Computed values

CrB2 in R-3m, +1.2% biaxial strain in the (10-10) plane | OFR2 | cell volume per atom: 8 A^3/atom; vs expt.: unstrained CrB2 (P6/mmm): volume 7.82 Å³/atom (diffraction)